Q: What does WC give for monoclinic Al4As5In2P [Pm]?
A: The hole eff. mass (directional harmonic avg.) is 0.187 m_0.

Q: What does GGA-PBEsol give for a Mg atom occupying a Si lattice site (site 2 of 6) in rhombohedral ordered Sn0.25Si0.75 [R3m] (1 in 24)?
A: The unit cell dimension a is 4.042 Å, the lattice parameter c is 40.19 Å, the mean dopant–neighbour distance over the 4 closest atoms is 2.615 Å and the relative change in volume per atom is 1.627 %.

Q: What does LDA give for the (100) surface of TiCoSi [Pnma] (9.1 Å film)?
A: The WF is 4.94 eV.

Task: estimate the HSE06+D3(BJ) result for Ti12Si12C23As [P3m1] (remark: doubtful: the moment doesn't fit the electron count, so bands are partly filled on this k-mesh).
Answer: calculated widest DOS gap near the Fermi level E_F 1.034 eV, calculated occupied-unoccupied gap 0.000 eV and highest spin moment of any atom 0.086 Bohr magnetons

Q: What does MACE-MPA-0 (machine-learned potential) give for tetragonal N2ScY(110) [P4/mmm] (14.2 Å film)?
A: The surface energy is 0.99 J m-2.

Task: estimate the rev-vdW-DF2 result for neutral interstitial vanadium in hexagonal S4VW [P-6m2] (24-atom cell).
Answer: spin polarization near the Fermi level 2.02 %, net spin magnetic moment per cell 1.829 Bohr magnetons and highest spin moment of any atom 1.652 Bohr magnetons

Task: estimate the HSE06 result for a (11-20) slab of ordered Cd0.5Hg0.5Te (about 9 Å thick ({110} on the underlying cubic axes), with S for the outermost Te).
Answer: calculated bandgap energy 1.27 eV

Q: What does MACE-MPA-0 (machine-learned potential) give for orthorhombic Ba2CuO3(001) [Immm] (6.5 Å film)?
A: The surface energy is 0.42 J m-2.

Task: estimate the r²SCAN result for a sheet of HfSn2Te2S3Se.
Answer: density of electronic states g(E) within roughly 0.4 eV on either side of the Fermi level 0.206 states/eV per atom

Q: What does r²SCAN give for monoclinic ordered In0.375Ga0.125Al0.5 [Pm]?
A: The density of electronic states g(E) within roughly 0.4 eV on either side of the Fermi level is 0.375 states/eV per atom.

Q: What does GGA-PBEsol give for zinc-blende ZnTe(110) (17.3 Å film)?
A: The valence band maximum below the vacuum level is 5.13 eV.
Experimentally, it has an ionisation energy of 5.76 eV ((110) face).

Task: estimate the SevenNet-0+D3(BJ) (machine-learned potential) result for Bi substituting for Mg in diopside (CaMgSi2O6) [C2/c] (1 in 4).
Answer: substitution energy 5.97 eV

Q: What does SevenNet-l3i5 (machine-learned potential) give for YNiSb [F-43m]?
A: The Hill-averaged shear modulus G_H is 34.53 GPa, the VRH Young's modulus is 93.07 GPa, the second-order elastic constant C11 is 172.6 GPa, the second-order elastic constant C12 is 66.53 GPa, the second-order elastic constant C44 is 25.73 GPa and the Poisson's ratio (Voigt–Reuss–Hill average) is 0.348.

Task: estimate the GGA-PBEsol result for the (010) surface of Sr3P4 [Fdd2] (8.6 Å film).
Answer: surface energy 0.60 J m-2

Q: What does GGA-PBEsol give for a sheet of CdPbSn2Cl8?
A: The EA is 4.21 eV.

Task: estimate the LDA result for a (100) slab of cubic palladium diselenide (PdSe2) [Pa-3] (12.4 Å film).
Answer: surface energy 0.45 J m-2